{"formula": "fluorite-type SrCl2", "sg": "No. 225", "case": "+2% biaxial strain parallel to (001)", "experiment": "unstrained SrCl2 (Fm-3m): refractive index 1.65 (at 589 nm); unstrained SrCl2 (fluorite, Fm-3m): electronic permittivity 2.72", "xc": "r2SCAN+D3(BJ)-ATM", "lowest q = 0 optical phonon frequency ν_opt (minus sign if imaginary) [cm^-1]": 132.7, "ε∞ (isotropic average)": 2.746, "mean long-wavelength refractive index": 1.657, "birefringence n∥ − n⊥ relative to the optic axis": -0.005}
{"formula": "In2S3", "sg": "R-3m", "case": "+0.75% biaxial strain in the (0001) plane", "xc": "PBE+D3(BJ)", "elastic strain energy [meV per atom]": 1.040, "mean biaxial stress (tension positive) [GPa]": 1.034}
{"formula": "WMo3N2", "sg": "No. 115", "case": "ordered, space group P-4m2, 33% unlike pairs", "xc": "DFT-LDA", "density of states within about 0.4 eV of the Fermi energy [states/eV per atom]": 0.611, "total energy with respect to the Pmm2-ordered phase [meV per atom]": 0.425}
{"formula": "wurtzite BeO", "case": "uniaxial strain ε = +0.8% along [0001]", "experiment": "unstrained BeO (P63mc): static permittivity 6.6 (at 10 GHz)", "xc": "DFT (PBEsol)", "ε(0)": 7.1}
{"formula": "Sr2ZrRuO6", "sg": "No. 87", "case": "biaxially strained by +2% in the (001) plane, cell otherwise fixed", "xc": "DFT (PBEsol)", "theoretical energy band gap [eV]": 0.00}
{"formula": "WSSe", "sg": "P-3m1", "experiment": "WSSe (alloy, P63/mmc): optical gap 1.77 eV (1 layer, micro-photoluminescence peak)", "xc": "DFT (r2SCAN)", "theoretical minimum direct band gap [eV]": 1.304}
{"formula": "AuInS2", "sg": "No. 12", "xc": "DFT (PBEsol)", "density of states within about 0.2 eV of the Fermi energy [states/eV per atom]": 0.298, "mean Fermi speed [10⁵ m/s]": 5.295}
{"formula": "SnGe3Se4", "sg": "No. 6", "case": "+1.5% biaxial strain parallel to (001)", "xc": "GW (G₀W₀@PBE)", "theoretical energy band gap [eV]": 1.06}
{"formula": "NbWSi4", "sg": "No. 38", "case": "+2.4% biaxial strain parallel to (010)", "xc": "r2SCAN+rVV10", "density of states within about 0.2 eV of the Fermi energy [states/eV per atom]": 0.551}
{"formula": "Zr3Hf", "sg": "No. 221", "xc": "PBEsol+SOC", "density of states within about 0.2 eV of the Fermi energy [states/eV per atom]": 1.497, "mean Fermi speed [10⁵ m/s]": 4.308}
{"formula": "rhombohedral LaAlO3", "sg": "R-3c", "case": "+2.25% uniaxial strain along [11-20], other dimensions held", "xc": "DFT (PBEsol)", "mean NN distance [Å]": 2.026, "shortest bond length from Al to its first coordination sphere [Å]": 1.909, "longest Al–X distance (X = first-shell neighbor) [Å]": 1.922}
{"formula": "HfZr3O8", "sg": "No. 25", "case": "-2% biaxial strain parallel to (001)", "xc": "MACE-MPA-0+D3(BJ) (machine-learned potential)", "elastic strain energy [meV per atom]": 15.86, "mean biaxial stress (tension positive) [GPa]": -11.39}